crystal & space group & system & measured & theory & remark & result \\
\hline
ordered MoSe$_{0.5}$S$_{1.5}$ & - & two-dimensional crystal & - & PET-OMat-S (machine-learned potential) & - & ΔE$_f$ -0.85 eV per atom \\
hexagonal intermetallic CoCu & P6$_3$/mmc, No. 194 & - & - & PET-OMat-S (machine-learned potential) & - & Hill-averaged shear modulus G$_H$ 67.98 GPa; Hill Young's modulus E$_H$ 180.0 GPa; elastic stiffness coefficient c$_{11}$ 288.4 GPa; elastic stiffness coefficient c$_{12}$ 155.7 GPa; elastic stiffness coefficient c$_{13}$ 90.09 GPa; elastic stiffness coefficient c$_{33}$ 290.5 GPa \\
alpha-N$_4$Si$_3$ & - & - & volume = 10.49 Å³/atom (diffraction) & DFT-PBE & - & cell volume per atom 10.7 A^3/atom \\
cubic intermetallic GaHg & P2$_1$3, No. 198 & - & - & rev-vdW-DF2 & doubtful: it includes the strain energy of another functional's geometry & ΔE$_f$ 0.07 eV per atom \\
tetragonal strontium hafnium lead oxide Sr$_2$HfPbO$_6$ & I4/m, No. 87 & on the lattice of Sr2HfSnO6 & - & DFT-r2SCAN & - & theoretical minimum direct band gap 3.090 eV \\
monoclinic ordered Sn$_{0.25}$Si$_{0.25}$Ge$_{0.5}$O$_2$ & P2/m, No. 10 & +2.25% shear strain between [001] and [010] & - & PBEsol+D3(BJ) & doubtful: the differences between the cells may be largely numerical noise or rounding & average electron effective mass 0.24 m₀ \\
orthorhombic intermetallic AgCuCd & Imma, No. 74 & +1.5% uniaxial strain along [001] & - & DFT-PBEsol & - & cell volume per atom 16.5 A^3/atom \\
SnPtS2Se2 & Pm & - & - & HSEsol & - & theoretical electronic band gap 0.81 eV \\
rhombohedral ordered Ga$_{0.5}$Sc$_{0.25}$In$_{0.25}$N & R3m, No. 160 & - & - & DFT-PBE & - & ΔE$_f$ -0.35 eV per atom \\
monoclinic sodium scandium zinc phosphide NaScZn$_4$P$_4$ & P2/m, No. 10 & - & - & PET-OMat-S (machine-learned potential) & - & Hill-averaged shear modulus G$_H$ 43.74 GPa; Hill Young's modulus E$_H$ 108.3 GPa; Poisson's ratio (Hill) 0.238; polycrystalline longitudinal sound velocity 5.538 km/s; aggregate shear-wave velocity V$_S$ 3.247 km/s; θ$_D$ from elastic constants 407.8 K \\
orthorhombic GeO$_6$Si$_2$ & C222, No. 21 & +1% biaxial strain in the (001) plane & - & DFT-r2SCAN & - & theoretical electronic band gap 5.32 eV \\
monoclinic Al$_3$Ga$_3$NP$_5$ & Cm, No. 8 & - & - & PBE0@PBE & - & theoretical electronic band gap 1.41 eV \\
Zr3NbN4 & Pm-3m & - & - & SevenNet-0 (machine-learned potential) & - & ΔE$_f$ -1.52 eV per atom \\
orthorhombic intermetallic TaMo & Cmmm, No. 65 & +2.25% biaxial strain in the (100) plane, other dimensions held & - & PET-OMat-S (machine-learned potential) & - & total energy per atom referenced to zero strain 24.85 meV/atom; average in-plane stress (tensile positive) 9.977 GPa \\
trigonal AsBiCd$_2$S$_6$ & P-31c, No. 163 & - & - & PET-MAD-S 1.6 (machine-learned potential) & - & aggregate shear-wave velocity V$_S$ 1.863 km/s; θ$_D$ from elastic constants 212.6 K \\
orthorhombic indium aluminum phosphide InAl$_2$P$_3$ & Pmm2, No. 25 & -1.2% biaxial strain in the (010) plane & - & DFT-PBE & - & a-axis lattice constant 3.943 Å; unit-cell edge length b 12.09 Å; c 5.579 Å; theoretical density 3.268 g/cc; mean nearest-neighbor separation 2.402 Å; d$_{min}$(Al–first shell) 2.365 Å \\
rhombohedral barium tungsten oxide Ba$_3$WO$_6$ & R-3, No. 148 & -0.8% biaxial strain in the (0001) plane & - & DFT-PBEsol & - & cell volume per atom 18.0 A^3/atom \\
NiAl7 & Cmmm & - & - & DFT-PBE & - & a-axis lattice constant 7.666 Å; unit-cell edge length b 11.61 Å; c 2.778 Å; theoretical density 3.325 g/cc; mean nearest-neighbor separation 2.630 Å \\
trigonal magnesium zinc oxide Mg$_2$ZnO$_3$ & P-3m1, No. 164 & - & - & DFT-PBEsol & - & reciprocal of the direction-averaged inverse hole effective mass 1.062 m₀ \\
Fe3Co3Si2 & R3m & -4.5% biaxial strain in the (0001) plane & - & PBE+D2 & doubtful & electronic density of states near the Fermi level (within about 0.2 eV) 0.515 states/eV per atom; spin polarization near the Fermi level -22.10 % \\
trigonal BP$_2$Sc & P-3m1, No. 164 & at 7.5 GPa & - & MACE-MPA-0 (machine-learned potential) & - & cell volume per atom 14.3 A^3/atom \\
orthorhombic lead silicide Pb$_3$Si$_5$ & Pmm2, No. 25 & - & - & DFT-PBE & - & electronic density of states near the Fermi level (within about 0.2 eV) 0.324 states/eV per atom \\
rhombohedral AuSScTe & R3m, No. 160 & - & - & PET-OMAD-S (machine-learned potential) & without LO-TO splitting & top zone-centre optical mode 395 cm⁻¹ \\
tetragonal AsGa$_3$Sb$_2$ & I-4m2, No. 119 & +2.4% uniaxial strain along [001], other dimensions held & - & MACE-MPA-0+D3(BJ) (machine-learned potential) & without LO-TO splitting & top zone-centre optical mode 228 cm⁻¹ \\